Simulation summary

* TiAl3-type VPd3, (001)-plane biaxial strain: +2%: HSE06 (remark: doubtful: the cells may be in different spin or electronic states, so their differences needn't come from the stated change) volume 15.0 Å3/atom; vs measured: unstrained VPd3 (I4/mmm): volume 14.34 Å³/atom (diffraction)
* Zr3TaC (Pm-3m): LDA near-Fermi-level density of states (DOS, window half-width ≈ 0.2 eV) 0.964 states/eV per atom
* Nb6PtGa (Pm-3): r2SCAN+SOC near-Fermi-level density of states (DOS, window half-width ≈ 0.2 eV) 1.359 states/eV per atom
* BaSrSeSO8 (P3m1), (10-10)-plane biaxial strain: -0.5%: r2SCAN+SOC calculated minimum direct energy gap 4.958 eV
* SrZnCdF6 (P312), (0001)-plane biaxial strain: -1%: MN15 calculated minimum direct energy gap 8.542 eV, energy relative to the unstrained structure 0.497 meV/atom, ⟨σ_∥⟩ (tension positive) -0.646 GPa
* PdSnS2 (R-3m), keeping the PdSnSe2 lattice: PBEsol mean nearest-neighbor separation 2.686 Å, ⟨d⟩ from the S site to its 6 NNs 2.757 Å
* MgZr6Sn (P-6m2): MS-B86bl calculated electronic band gap 0.00 eV
* LaNi4Zn2 (I4/mmm): AM05 (remark: doubtful: it includes the strain energy of another functional's geometry) ΔE_f -0.24 eV/atom